Simulation summary

DFT (PBE) run on monoclinic ordered W₀.₂₅Mo₀.₇₅ (P2/m, No. 10), +1.5% biaxial strain in the (001) plane, other dimensions held finished: electronic density of states near the Fermi level (within about 0.2 eV) = 0.595 states/eV per atom
DFT (PBEsol) run on orthorhombic MnFeCoPt (Amm2, No. 38) finished: electronic density of states near the Fermi level (within about 0.2 eV) = 0.815 states/eV per atom, spin polarisation near the Fermi level = -54.24 %, largest on-site spin moment = 3.505 μB
DFT (r2SCAN) run on cubic Li₂InPb (Fm3̄m, No. 225), +2% biaxial strain in the (001) plane (remark: doubtful: the k-mesh, or the interpolation on it, may be too coarse) finished: electronic density of states near the Fermi level (within about 0.2 eV) = 0.315 states/eV per atom, average vF = 11.62 10⁵ m/s
DFT (PBEsol) run on rhombohedral ordered HgS₀.₅Se₀.₅ (R3̄m, No. 166), on the lattice of Pb2SSe finished: electronic density of states near the Fermi level (within about 0.2 eV) = 0.588 states/eV per atom, average vF = 4.454 10⁵ m/s
DFT (PBEsol) run on L12 titanium trialuminide (Pm3̄m, No. 221) finished: electronic density of states near the Fermi level (within about 0.2 eV) = 0.582 states/eV per atom, GH = 74.72 GPa, polycrystalline Young's modulus (Hill) = 183.4 GPa, C11 = 196.7 GPa, C12 = 69.83 GPa, C44 = 83.36 GPa; vs expt.: TiAl3 (I4/mmm): Young's modulus = 217 GPa; TiAl3 (tI8, I4/mmm): shear modulus = 93 GPa (polycrystal, average of single-crystal constants)
DFT (r2SCAN) run on hexagonal MgCuO₂ (P6̄m2, No. 187), +1% biaxial strain in the (0001) plane finished: electronic density of states near the Fermi level (within about 0.2 eV) = 0.430 states/eV per atom, average vF = 2.855 10⁵ m/s, average in-plane stress (tensile positive) = 2.242 GPa
DFT (PBEsol) run on rhombohedral CaY₂CrO₆ (R3̄, No. 148) finished: electronic density of states near the Fermi level (within about 0.2 eV) = 0.561 states/eV per atom, spin polarisation near the Fermi level = 100 %, largest on-site spin moment = 1.859 μB
PBE+U run on WO2Cl (P4/mmm) finished: electronic density of states near the Fermi level (within about 0.2 eV) = 0.323 states/eV per atom, average vF = 6.071 10⁵ m/s
DFT (PBE) run on tetragonal Cd₄SnS₃Te₂ (I4mm, No. 107) finished: electronic density of states near the Fermi level (within about 0.2 eV) = 0.169 states/eV per atom
MS2 run on cubic dimagnesium stannide (remark: doubtful) finished: electronic density of states near the Fermi level (within about 0.2 eV) = 0.076 states/eV per atom
DFT (PBEsol) run on hexagonal titanium monoarsenide (P6₃/mmc, No. 194), -1% biaxial strain in the (0001) plane finished: electronic density of states near the Fermi level (within about 0.2 eV) = 0.437 states/eV per atom
PW91 run on hexagonal Sc₂AlSb₃ (P6̄m2, No. 187) finished: electronic density of states near the Fermi level (within about 0.2 eV) = 0.316 states/eV per atom
DFT (PBEsol) run on vanadium(IV) oxide(R), +1% biaxial strain in the (001) plane (remark: doubtful) finished: electronic density of states near the Fermi level (within about 0.2 eV) = 0.762 states/eV per atom, strain energy per atom = 2.227 meV per atom, average in-plane stress (tensile positive) = 4.286 GPa
TPSS run on orthorhombic ZnB₄Pb (Pmmm, No. 47) finished: electronic density of states near the Fermi level (within about 0.2 eV) = 0.244 states/eV per atom
optB88-vdW run on rock-salt zirconium(III) nitride (Fm3̄m, No. 225) finished: electronic density of states near the Fermi level (within about 0.2 eV) = 0.342 states/eV per atom, average vF = 9.978 10⁵ m/s, GH = 152.0 GPa, polycrystalline Young's modulus (Hill) = 380.2 GPa, C11 = 545.9 GPa, C12 = 108.2 GPa; vs expt.: shear modulus = 153 GPa (rock salt, average shear modulus), Young's modulus = 510 GPa (fcc), C11 = 471 GPa (295 K, neutron scattering), C12 = 88 GPa (295 K, neutron scattering)
DFT (PBEsol) run on orthorhombic NbWAl₆ (Cmmm, No. 65) finished: electronic density of states near the Fermi level (within about 0.2 eV) = 0.386 states/eV per atom, GH = 97.37 GPa, polycrystalline Young's modulus (Hill) = 238.3 GPa, Poisson's ratio from the Hill-averaged bulk and shear moduli = 0.224, longitudinal wave velocity of the polycrystalline aggregate = 6.765 km s⁻¹, S-wave velocity of the polycrystalline material = 4.035 km s⁻¹